Simulation summary

[r2SCAN+rVV10] Sc4C3 (I-43d): V/N = 13.2 A^3/atom
[r2SCAN] HfPd12Ge3 (P4/mmm, no. 123): V/N = 15.1 A^3/atom
[r2SCAN] pyrochlore Nd2Zr2O7: V/N = 14.0 A^3/atom; vs experiment: volume = 13.86 Å³/atom (diffraction)
[r2SCAN+rVV10] BeCdSn2As4 (I-4, no. 82): V/N = 24.8 A^3/atom
[PBEsol] Hf4NbN4 (I4/m, no. 87): V/N = 12.3 A^3/atom
[HSE06] Ag2Zn(CO3)2 (R-3, no. 148): V/N = 11.4 A^3/atom
[r2SCAN+rVV10] KBiS2 (R-3m): V/N = 26.8 A^3/atom; vs experiment: volume = 27.18 Å³/atom (293 K, diffraction)
[r2SCANh] Ba2Fe2OS2F2 (I4/mmm): V/N = 18.0 A^3/atom; vs experiment: volume = 18.03 Å³/atom (diffraction)
[r2SCAN+rVV10] ordered Sc0.25Ga0.75N (Cm, no. 8): V/N = 12.1 A^3/atom
[r2SCAN] pyrochlore Pb2Ta2O7 (Fd-3m): V/N = 14.0 A^3/atom
[r2SCAN+rVV10] NaLa2Se3 (P-3m1, no. 164): V/N = 27.9 A^3/atom
[r2SCAN] V6Cr3Mn (P21/m), no spin: V/N = 12.2 A^3/atom